{"compound": "Mg2Co3Ga", "space_group": "R-3m", "method": "hybrid DFT (HSE06)", "remark": "doubtful", "lowest zone-center optical phonon frequency (negative if imaginary) [cm-1]": 100.3}
{"compound": "Hf4RhPd", "space_group": "P4/mmm, #123", "method": "DFT (PBEsol)", "volume per atom [Å³/atom]": 18.5}
{"compound": "MgHfN2", "space_group": "R-3m, #166", "system": "at 5 GPa", "method": "DFT (PBEsol)", "volume per atom [Å³/atom]": 10.8}
{"compound": "ZrPtSe2Te2", "space_group": "P3m1, #156", "system": "+1.5% uniaxial strain along [11-20], other dimensions held", "method": "r2SCAN+D3(BJ)", "remark": "without LO-TO splitting", "highest-frequency Γ mode without LO–TO splitting [cm-1]": 239}
{"compound": "RbLiO", "space_group": "P4/nmm, #129", "method": "DFT (LDA)", "remark": "doubtful: it relaxed to a cell whose proportions differ from the given one's by over 8%; without LO-TO splitting", "highest-frequency Γ mode without LO–TO splitting [cm-1]": 580}
{"compound": "Nb2Ru", "space_group": "I4/mcm, #140", "system": "on the lattice of Nb2Fe", "method": "HISS", "electronic DOS in a window of about ±0.2 eV centered on the Fermi energy [states/eV per atom]": 0.630}
{"compound": "LiMgInO3", "space_group": "Imm2, #44", "method": "SG4", "volume per atom [Å³/atom]": 10.2}
{"compound": "NbSn2", "space_group": "I4/mmm, #139", "method": "DFT (PBEsol)", "phonon-limited basal-plane resistivity at room temperature [uOhm cm]": 12.61, "phonon-limited resistivity along the c axis at room temperature [uOhm cm]": 18.84, "electron-phonon coupling strength λ": 0.211, "300 K electron mean free path [nm]": 12.29}
{"compound": "CaLaAu4", "space_group": "Imm2, #44", "method": "rMS-RPBEl", "electronic DOS in a window of about ±0.2 eV centered on the Fermi energy [states/eV per atom]": 0.542}
{"compound": "Ba2Al3InSe4Te4", "space_group": "Pm, #6", "method": "DFT (r2SCAN)", "static dielectric constant": 10.1}
{"compound": "InGeSbI6", "space_group": "P312, #149", "method": "DFT (PBEsol)", "lowest zone-center optical phonon frequency (negative if imaginary) [cm-1]": 18.60}
{"compound": "V2Al3", "space_group": "C2/m, #12", "system": "-2% uniaxial strain along [001]", "method": "PBEsol+DMFT", "max. long-lived d moment (PM state) [μ_B]": 0.182, "largest instantaneous d-shell magnetic moment [μ_B]": 1.890, "mass enhancement m*/m": 1.258}
{"compound": "zirconium germanate", "space_group": "I41/amd, #141", "method": "DFT (PBEsol)", "formation energy per atom [eV atom⁻¹]": -2.66}
{"compound": "CsLuTeSe", "space_group": "R3m", "method": "DFT (r2SCAN)", "lowest zone-center optical phonon frequency (negative if imaginary) [cm-1]": 52.09, "ε∞ (isotropic average)": 5.596, "directionally averaged long-wavelength refractive index": 2.365, "Δn (ne − no)": -0.224}
{"compound": "Cd3ZnO4", "space_group": "P-43m, #215", "system": "+0.5% biaxial strain in the (110) plane", "method": "DFT (r2SCAN)", "volume per atom [Å³/atom]": 15.1}
{"compound": "Co3Ag2Cu", "space_group": "C2/m, #12", "method": "DFT (PBEsol)", "electronic DOS in a window of about ±0.2 eV centered on the Fermi energy [states/eV per atom]": 0.841, "spin polarization P close to the Fermi level [%]": -61.35, "Hill-averaged shear modulus GH [GPa]": 61.24, "modulus of elasticity (Hill average) [GPa]": 163.1, "maximum site-projected spin moment [μ_B]": 1.713, "Voigt-Reuss-Hill Poisson ratio ν_VRH": 0.332}
{"compound": "Na2AcYTe2S2", "space_group": "P2/m, #10", "method": "MS0", "remark": "doubtful", "harmonic mean of the directional hole effective masses [m_e]": 0.581}
{"compound": "cadmium telluride", "system": "+1% biaxial strain in the (111) plane", "method": "CHGNet 0.3.0+D3(BJ) (machine-learned potential)", "E_strain [meV/atom]": 0.129, "average in-plane stress (σxx + σyy)/2 (tensile > 0) [GPa]": 0.020}
{"compound": "Ti4C2PSe", "space_group": "P-6m2, #187", "method": "DFT (LDA)", "remark": "doubtful: it includes the strain energy of another functional's geometry", "formation energy per atom [eV atom⁻¹]": -1.16}
{"compound": "ScInSb2S6", "space_group": "R3m, #160", "system": "-3% biaxial strain in the (0001) plane", "method": "r2SCAN+rVV10", "E_strain [meV/atom]": 18.21, "average in-plane stress (σxx + σyy)/2 (tensile > 0) [GPa]": -4.343}
{"compound": "β-cristobalite silica", "space_group": "I-42d, #122", "method": "DFT (PBEsol)", "volume per atom [Å³/atom]": 15.2, "measured": "SiO2 (P3121): volume 12.58 Å³/atom (diffraction)"}
{"compound": "Ti4CoCuAl4", "space_group": "Amm2", "method": "DFT (LDA)", "calculated electronic band gap [eV]": 0.00}
{"compound": "LaAu2Zn3", "space_group": "P6/mmm, #191", "system": "on the lattice of LaRh2Zn3", "method": "DFT (r2SCAN)", "phonon-limited basal-plane resistivity at room temperature [uOhm cm]": 35.95, "phonon-limited resistivity along the c axis at room temperature [uOhm cm]": 16.98, "electron-phonon coupling strength λ": 1.001, "300 K electron mean free path [nm]": 4.958}
{"compound": "Mn5Hg2S6Se", "space_group": "Imm2, #44", "method": "DFT (PBEsol)", "remark": "not the ground state", "electronic DOS in a window of about ±0.4 eV centered on the Fermi energy [states/eV per atom]": 0.351, "spin polarization P close to the Fermi level [%]": -27.41, "maximum site-projected spin moment [μ_B]": 4.229}
{"compound": "SrAuSi", "space_group": "Pmma, #51", "method": "rSCAN", "remark": "doubtful", "electronic DOS in a window of about ±0.2 eV centered on the Fermi energy [states/eV per atom]": 0.310}
{"compound": "V5Fe", "space_group": "P4/mmm, #123", "method": "DFT (PBEsol)", "bulk modulus K [GPa]": 218}
{"compound": "Ag2HgSiSTe3", "space_group": "Cm, #8", "method": "PET-OMAD-S (machine-learned potential)", "Hill-averaged shear modulus GH [GPa]": 10.97, "modulus of elasticity (Hill average) [GPa]": 29.35, "Voigt-Reuss-Hill Poisson ratio ν_VRH": 0.337, "isotropic aggregate VP [km s⁻¹]": 2.657, "polycrystalline transverse sound velocity [km s⁻¹]": 1.317, "Debye temperature from elastic wave velocities [K]": 144.6}
{"compound": "Au4Pb4BiSb3", "space_group": "P-43m, #215", "method": "DFT (PBEsol)", "bulk modulus K [GPa]": 72}
{"compound": "MoSbBi", "space_group": "I4/mmm", "method": "rVV10", "bulk modulus K [GPa]": 49}
{"compound": "niobium", "space_group": "Fddd, #70", "system": "at 9 GPa", "method": "AM05", "electronic DOS in a window of about ±0.2 eV centered on the Fermi energy [states/eV per atom]": 1.053, "mean Fermi velocity ⟨vF⟩ [10⁵ m/s]": 5.865}
{"compound": "SnGeO4", "space_group": "P21/c", "method": "AM05", "mixing energy relative to SnO2 and GeO2 in the Pa-3 structure [meV/atom]": -2.327}
{"compound": "MgIn2Se2Te2", "space_group": "C2", "method": "DFT (PBEsol)", "bulk modulus K [GPa]": 27}